First-principles data

L-SbOF by r²SCAN+rVV10 (remark: without LO-TO splitting) => maximum zone-center phonon frequency (no LO-TO splitting) 619 cm⁻¹
Ta$_3$Os (space group Pm-3n) by r²SCAN => total magnetic moment per atom 0.00 μB/atom
CaEu$_2$H$_6$ (space group P-62m) by the Hubbard-I limit (on PBEsol, with multiplets scaled to measurement) => f-ion valence in the Hubbard-I approximation 2
Yb$_2$Zr$_3$O$_8$ (space group C2/m) by r²SCAN => compression modulus 132 GPa
Lu$_5$YCr$_2$O$_{12}$ (space group P1) by r²SCAN+U (remark: the magnetic order is undecided) => maximum on-site magnetic moment 2.50 Bohr magnetons, saturation magnetisation μ_0M_s 0.27 T, energy change from FM to the most stable non-FM ordering 0.0 meV per magnetic atom
Li$_3$BeBrF$_4$ (space group R3m) by r²SCAN => V/N 13.9 Å^3/atom
Sn$_2$SiO$_4$ (space group C2/c) by r²SCAN+U => theoretical minimum direct energy gap 2.06 eV
CsNbN$_2$ (space group Fd-3m) by r²SCAN => exothermicity of the O$_2$ uptake reaction 6.45 eV per molecule, first-step gravimetric O$_2$ capacity 18.9 %
Mn$_2$RhIr (space group P4/mmm) by GGA-PBE => V/N 13.4 Å^3/atom
TlGa$_4$As$_2$P$_3$ (space group C2) by HSE => theoretical minimum direct energy gap 1.53 eV
Ac2CoMnO6 (space group C2/m), transition: Curie by r²SCAN+U fit to orders, Monte Carlo => Curie temperature from energy mapping 361 K
Ra$_2$PbWO$_6$ (space group C2/m) by r²SCAN => total magnetic moment per atom 0.00 μB/atom
MgMnCrSe$_3$ (space group Cm) by r²SCAN+rVV10 => heat of formation -0.98 eV/atom
1T-Sc$_2$CCl$_2$ by diffusion Monte Carlo on cohesion (with LDA's fixed nodes) => atomisation energy per atom calculated with diffusion QMC 5.36 eV/atom
ZnMoN$_2$ (space group R3m), start: HSE06 by GW (G₀W₀@HSE06) => theoretical bandgap 0.22 eV
GdSn$_2$ (space group Cmcm) by r²SCAN => density 8.15 g cm⁻³, energy above the convex hull of competing phases -15 meV per atom, energy of cohesion 4.13 eV/atom, density of states at the Fermi energy 0.38 per eV per atom